First-principles data

Formula & Space group & System & Method & Result & experimental value \\
\hline
BaSi2 & P4332 & - & DFT-r2SCAN & cell volume per atom 25 Å³/atom & BaSi2 (P-3m1): volume = 25.20 Å³/atom (diffraction) \\
Bi$_2$CdSr$_2$ & Cmc2$_1$ & - & DFT-HSE06 & computed band gap 0.5 eV & - \\
marcasite iron disulphide & Pnnm & ε_[010] = -1.2%, uniaxial & TPSS & directional harmonic mean hole mass ⟨1/m$_h$*⟩⁻¹ 0.793 m_e; total energy per atom referenced to zero strain 2.507 meV/atom; uniaxial stress (+ tensile, − compressive) -4.892 GPa & - \\
Br$_4$C$_4$S$_3$ & P$\bar{1}$ & 1 GPa & rVV10 & electron effective mass 1.36 m_e & - \\
Ba$_3$Mn$_2$O$_6$Sr & C2 & with the lattice vectors of Ba$_3$SrCu$_2$O$_6$ & DFT-r2SCAN & mean NN distance 2.174 Å; mean bond length between the Mn site and its 4 nearest neighbours 1.993 Å & - \\
K$_4$O$_5$W & I4 & - & DSH & computed E$_g$^dir 6.993 eV & - \\
Ba$_2$Cl$_2$OS & C2 & - & HSE06+D3 & mass density 3.850 g/cm3; mean NN distance 2.457 Å; cell parameter a 8.137 Å; lattice parameter c 8.078 Å; lattice parameter β (conventional cell) 90.62 degrees & - \\
η-AuSn$_4$ & Ccce & - & DFT-r2SCAN & cell parameter a 6.492 Å; b-axis length 12.04 Å; lattice parameter c 6.536 Å; mass density 8.737 g/cm3; mean NN distance 2.892 Å; minimum first-shell distance around Sn 2.892 Å & a = 6.547, b = 11.757, c = 6.496 Å (X-ray diffraction, on the paper's own axes); AuSn4 (η, PtSn4 type, Aea2): density = 9.2 g/cm³ \\